Calculated properties

PET-OMAD-S (machine-learned potential) gives Hf2N4NbTi (space group R3m, #160) a lowest optical phonon frequency at Γ (imaginary shown as negative) of 103.8 cm⁻¹.
When ZnSiO3 (C2/c) is measured, the volume is 11.05 Å³/atom (diffraction). DFT (PBE) gives ilmenite-type zinc metasilicate (space group R-3, #148) a mean atomic volume of 9 Å³ per atom.